We ran SevenNet-l3i5 (machine-learned potential) on Ba2TlNbO6 [Fm-3m] and found that its lowest optical phonon at the zone centre (negative if imaginary) is -96.38 cm⁻¹. We ran DFT (LDA) on GaS [R-3m, rhombohedral] and found that its computed band gap is 1.37 eV. Measurements on GaS (3-layer polytype, R-3m) find a band gap of 2.55 eV (film, room-temperature photoluminescence). We ran SevenNet-0+D3(BJ) (machine-learned potential) on InCa<sub>2</sub>SbO<sub>6</sub> [C2/m, monoclinic] and found that its formation energy is -2.32 eV per atom. When wurtzite CdSe (-2.25% [11-20] uniaxial strain) is calculated with bond-order (force field), the energy relative to the unstrained cell is 2.874 meV/atom and the uniaxial stress, positive in tension is -1.504 GPa.